Computed values

crystal  symmetry  case  functional  remark  result  lab value
monoclinic Cd$_3$Ga$_3$Sb$_3$Se$_2$S  Cm  -  HSE  -  calculated band-gap energy 0.91 eV  -
cubic bismuth gallium oxide (Bi$_3$GaO)  Pm$\bar{3}$m  -  DFT-LDA  -  lowest q = 0 optical phonon frequency ν$_{opt}$ (minus sign if imaginary) -40.00 cm^-1  -
cubic tungsten iron cobalt silicide (WFeCoSi)  F$\bar{4}$3m  -  RPA@PBEsol  doubtful: it includes the strain energy of another functional's geometry  E$_{form}$ 0.01 eV per atom  -
K2CuF2Br2  C2/m  -  GGA-PBEsol  -  net magnetization 0.14 μB/atom  -
CaZr2Ir2  I4/mmm  -  GGA-PBEsol  -  bulk modulus B 127 GPa  -
tetragonal LaRu$_2$GeP  I4mm  +2% biaxial strain in the (001) plane  mBEEF  -  cell volume per atom 17.9 Å³ per atom  -
C49 TiSi$_2$  -  -  HSE  -  cell volume per atom 14.0 Å³ per atom  TiSi2 (Fddd): volume 14.14 Å³/atom (diffraction)
monoclinic Ti-W compound Ti$_2$W  C2/m  -  EAM (force field)  -  lowest q = 0 optical phonon frequency ν$_{opt}$ (minus sign if imaginary) 75.37 cm^-1  -
monoclinic Bi$_2$GeTe$_4$  C2/m  -  MACE-MPA-0 (machine-learned potential)  without LO-TO splitting  maximum zone-center phonon frequency (no LO-TO splitting) 143 cm^-1  Bi2GeTe4 (R-3m): highest zone-centre phonon 159.8 cm⁻¹ (single crystal, 4 K, Raman scattering)
WIr3O8  R-3  -  r²SCAN  -  cell volume per atom 9.9 Å³ per atom  -
monoclinic Ba$_6$Se$_3$Te$_2$S  C2/m  -  HSE  -  calculated band-gap energy 2.55 eV  -
NbTiGe  I4/mmm  -  MACE-MPA-0 (machine-learned potential)  -  cell volume per atom 16.4 Å³ per atom  -
monoclinic Hf$_3$MoSSe$_5$Te$_2$  Pm  -  r2SCAN+rVV10  -  E$_{form}$ -1.06 eV per atom  -
cubic In-Zr-Cu compound InZrCu$_4$  F$\bar{4}$3m  -  PBEsol+SOC  -  average DOS within approximately ±0.2 eV of the Fermi level 0.651 states/eV per atom  -
rhombohedral sodium bismuth hafnium oxide (NaBiHf$_2$O$_6$)  R3  +3% uniaxial strain along [11-20]  HSE  -  calculated band-gap energy 4.46 eV  -
monoclinic Cu-Au-Sn compound Cu$_3$Au$_2$Sn  C2/m  -  GGA-PBEsol  doubtful: the cell and its end members may not have kept one structure  energy relative to the composition-weighted average of Cu$_5$Sn and Au$_5$Sn in their C2/m forms -24.60 meV per atom  -